Crystal	Space group	System	Theory	Remark	Result	experiment
Tb2CoAl	P63cm	-	DFT (PBE)	-	cell volume per atom 21.2 Å³ per atom	-
lithium iron hafnium oxide LiFeHfO4	I-4m2	-	DFT (r2SCAN)	-	largest local magnetic moment (spin contribution) 4.011 Bohr magnetons	-
manganese phosphorus triselenide	R-3	-	DFT (LDA)	-	largest local magnetic moment (spin contribution) 3.965 Bohr magnetons	ordered moment = 4.67 μB (for Mn, give or take 0.15, at 15 K, by neutron total scattering, on a powder)
tin platinum selenide SnPtSe4	-	ultrathin sheet	revPBE	-	in-plane ⟨Y2D⟩ 62.32 N/m	-
strontium scandium tin oxide SrSc2SnO6	R32	at 8 GPa	GLLB-SC	-	calculated minimum direct band gap 3.334 eV	-
TlYTe2	I4/mcm	-	GW (G0W0@PBE)	-	calculated E_gap 1.78 eV	-
RuMnO4	Pmmm	-1% biaxial strain in the (001) plane	DFT (PBEsol)	-	cell volume per atom 9.6 Å³ per atom	-
B1 Ga1 In1 Sb3	P3m1	-	PET-OMAD-S (machine-learned potential)	-	frequency of the lowest Γ-point optical mode (negative values denote imaginary frequencies) 20.36 1/cm	-
Pb2SSe	-	sheet	DFT (LDA)	-	calculated minimum direct band gap 1.207 eV	-
intermetallic IrCo2	P-3m1	at 5 GPa	DFT (PBEsol)	not the ground state	cell volume per atom 11.7 Å³ per atom	-
intermetallic Co2Ni2Ag	R-3m	-	PET-OMat-S (machine-learned potential)	-	second-order elastic constant C44 49.39 GPa; Poisson's ratio (Voigt–Reuss–Hill average) 0.323; aggregate compressional wave velocity VP 5.201 km s⁻¹; S-wave velocity of the polycrystalline material 2.661 km s⁻¹; θD from the mean sound velocity 384.3 K	-
zinc metagermanate ilmenite	-	-2% uniaxial strain along [1-100]	DFT (PBE)	-	electron effective mass 0.22 m_0	-